Calculated properties

formula & space group & system & method & result & measured \\
\hline
IrWO₅ & Amm2 & (001)-plane biaxial strain: +1.6% & DFT-r2SCAN & unit-cell parameter a 3.841 Å; b-axis lattice constant 3.993 Å; unit-cell edge length c 12.32 Å; crystallographic density Dx 8.015 g/cm³; average nearest-neighbour interatomic distance 1.912 Å; minimum distance from O to its nearest neighbors 1.785 Å & - \\
TiSO5 & Pnma & -2% uniaxial strain along [010] & DFT-PBEsol & unit-cell parameter a 11.15 Å; b-axis lattice constant 5.150 Å; unit-cell edge length c 6.634 Å; crystallographic density Dx 2.788 g/cm³; average nearest-neighbour interatomic distance 1.559 Å; minimum distance from O to its nearest neighbors 1.463 Å & TiSO5 (Pnma): a = 10.953, b = 5.152, c = 6.426 Å (298 K, diffraction, on the paper's own axes); unstrained TiSO5 (phase not stated): density 2.96 g/cm³ \\
beta-BiPd & - & (100)-plane biaxial strain: -0.8% & DFT-PBEsol & unit-cell parameter a 8.868 Å; b-axis lattice constant 7.139 Å; unit-cell edge length c 10.51 Å; crystallographic density Dx 12.60 g/cm³; average nearest-neighbour interatomic distance 2.851 Å; minimum distance from Bi to its nearest neighbors 2.827 Å & BiPd (Cmc21): a = 8.707, b = 7.203, c = 10.662 Å (diffraction, on the paper's own axes); unstrained BiPd (sobolevskite, P63/mmc): density 11.88 g/cm³ (X-ray density) \\
SiSn & P6₃mc & external pressure of 2 GPa & DFT-r2SCAN & unit-cell parameter a 4.195 Å; unit-cell edge length c 6.926 Å; crystallographic density Dx 4.620 g/cm³; average nearest-neighbour interatomic distance 2.575 Å & - \\
VPbAs2Cl2 & P2/m & at 0.5 GPa & rVV10 & unit-cell parameter a 5.533 Å; b-axis lattice constant 3.355 Å; unit-cell edge length c 7.891 Å; crystallographic density Dx 5.731 g/cm³; average nearest-neighbour interatomic distance 2.495 Å; mean distance between the lead site and the 8 closest atoms 3.196 Å & - \\
Cd₃TeS₂ & Cmc2₁ & - & DFT-r2SCAN & unit-cell parameter a 12.97 Å; b-axis lattice constant 7.458 Å; unit-cell edge length c 7.041 Å; crystallographic density Dx 5.159 g/cm³; average nearest-neighbour interatomic distance 2.602 Å; minimum distance from Te to its nearest neighbors 2.825 Å & - \\
SrO₂ & I4/mmm & - & DFT-r2SCAN & unit-cell parameter a 3.545 Å; unit-cell edge length c 6.691 Å; crystallographic density Dx 4.723 g/cm³; average nearest-neighbour interatomic distance 1.865 Å & a = 3.567, c = 6.616 Å (tetragonal CaC2 type), density 4.78 g/cm³ (tetragonal, 298 K) \\
Y₂TaNbO₈ & C2 & (001)-plane biaxial strain: -1% & DFT-PBEsol & unit-cell parameter a 6.890 Å; b-axis lattice constant 10.79 Å; unit-cell edge length c 5.047 Å; crystallographic density Dx 6.717 g/cm³; average nearest-neighbour interatomic distance 1.959 Å; minimum distance from Y to its nearest neighbors 2.270 Å & - \\
Ti₂NbVO₈ & Cmm2 & - & DFT-PBEsol & unit-cell parameter a 6.529 Å; b-axis lattice constant 6.563 Å; unit-cell edge length c 5.919 Å; crystallographic density Dx 4.813 g/cm³; average nearest-neighbour interatomic distance 1.949 Å; minimum distance from Nb to its nearest neighbors 1.969 Å & - \\
Nb2C & P-3m1 & +2.4% biaxial strain in the (0001) plane & DFT-PBEsol & unit-cell parameter a 3.182 Å; unit-cell edge length c 4.874 Å; crystallographic density Dx 7.684 g/cm³; average nearest-neighbour interatomic distance 2.201 Å; minimum distance from Nb to its nearest neighbors 2.201 Å; longest Nb–neighbour distance in the first coordination sphere 2.201 Å & unstrained Nb2C (Mo2C type, P-3m1): density 7.85 g/cm³ (x-ray); unstrained Nb2C (Mo2C type, pseudohexagonal, P-3m1): a = 3.128, c = 4.974 Å \\
Si₅C₄Ge & P3m1 & - & rVV10 & unit-cell parameter a 3.080 Å; unit-cell edge length c 16.15 Å; crystallographic density Dx 3.267 g/cm³; average nearest-neighbour interatomic distance 1.957 Å & - \\
AsTe & Fm3̄m & - & DFT-PBE & unit-cell parameter a 5.935 Å; crystallographic density Dx 6.435 g/cm³; average nearest-neighbour interatomic distance 2.967 Å & - \\
LaIrP & I4₁md & (110)-plane biaxial strain: -1.5% & DFT-r2SCAN & unit-cell parameter a 4.172 Å; unit-cell edge length c 14.05 Å; crystallographic density Dx 9.840 g/cm³; average nearest-neighbour interatomic distance 2.609 Å; minimum distance from Ir to its nearest neighbors 2.375 Å; longest Ir–neighbour distance in the first coordination sphere 2.376 Å & unstrained LaIrP (I41md): a = 4.149, c = 14.278 Å (X-ray diffraction) \\
WMoN2 & P3m1 & - & DFT-PBEsol & unit-cell parameter a 2.904 Å; unit-cell edge length c 6.310 Å; crystallographic density Dx 11.09 g/cm³; average nearest-neighbour interatomic distance 1.978 Å & - \\
SiC & R3̄m & - & DFT-PBE & unit-cell parameter a 3.097 Å; unit-cell edge length c 16.03 Å; crystallographic density Dx 3.001 g/cm³; average nearest-neighbour interatomic distance 1.761 Å; minimum distance from C to its nearest neighbors 1.613 Å; longest C–neighbour distance in the first coordination sphere 1.613 Å & SiC (phase not stated): density 3180 kg/m³ \\
Ti4NbN5 & C2/m & +2% uniaxial strain along [100] & DFT-PBE & unit-cell parameter a 10.27 Å; b-axis lattice constant 3.005 Å; unit-cell edge length c 7.446 Å; crystallographic density Dx 5.927 g/cm³; average nearest-neighbour interatomic distance 2.119 Å; minimum distance from Nb to its nearest neighbors 2.182 Å & - \\